Computed values

Calculations on Al$_{2}$CO [R$\bar{3}$m] (+2.25% (10$\bar{1}$0) biaxial strain, out-of-plane dimension fixed) with r²SCAN yield a mean nearest-neighbour distance of 1.973 Å, a smallest first-neighbour distance of aluminum of 1.932 Å and a distance from Al to its farthest first-shell neighbor of 2.243 Å.
Calculations on ordered LiGaS$_{1.5}$Se$_{0.5}$ [C2] with rMS-RPBEl yield an E$_{form}$ of -1.0 eV per atom.
With r²SCAN, we obtain for CuCN$_{2}$ [Cmcm] (constrained to the NiCN$_{2}$ lattice) (remark: doubtful: a missing or small moment may come from starting with too little spin, or none) an average DOS within approximately ±0.4 eV of the Fermi level of 0.533 states/eV per atom.
With SevenNet-0 (machine-learned potential), we obtain for Cs4Sn3PbSb4 [P3m1] (-1.6% biaxial strain in the (10-10) plane) a wavenumber of the lowest-lying optical phonon at the Brillouin zone centre (negative if imaginary) of -37.04 1/cm.
With GGA-PBEsol, we obtain for Sr$_{2}$CuInO$_{3}$S [P4/nmm] (+1.6% (001) biaxial strain, out-of-plane dimension fixed) a theoretical band-gap energy of 0.5 eV. In the lab, unstrained Sr2CuInO3S (P4/nmm) shows a band gap of 2.29 eV (powder, diffuse reflectance).
Calculations on Zr$_{3}$Ta$_{3}$SiAs$_{2}$ [P$\bar{6}$2m] with rSCAN yield an average DOS within approximately ±0.2 eV of the Fermi level of 1.100 states/eV per atom.
With rMS-RPBEl, we obtain for KBe$_{2}$BO$_{3}$F$_{2}$ [R32] (remark: doubtful: it relaxed to a cell whose proportions differ from the given one's by over 8%) a volume of 13 Å³/atom. As measured, KBe2BO3F2 (R32) has a volume of 11.78 Å³/atom (diffraction).
Calculations on Nb$_{8}$Hf [I4/mmm] with GGA-PBEsol yield a wavenumber of the lowest-lying optical phonon at the Brillouin zone centre (negative if imaginary) of 91.12 1/cm.
With r²SCAN+rVV10, we obtain for ordered Na$_{0.5}$Li$_{0.5}$BeP [P$\bar{3}$m1] a volume of 15 Å³/atom.
Calculations on Rb$_{2}$LiIrBr$_{6}$ [P$\bar{3}$m1] with rev-vdW-DF2 yield a conduction-band effective mass of 0.90 m_0.
Calculations on FeRuRh$_{10}$ [C2/m] with r²SCAN (remark: not the ground state) yield a magnetization M of 0.3 Bohr magnetons per atom.
With r²SCAN, we obtain for MoRu$_{3}$Al$_{2}$ [P4/mmm] an E$_{form}$ of -0.5 eV per atom.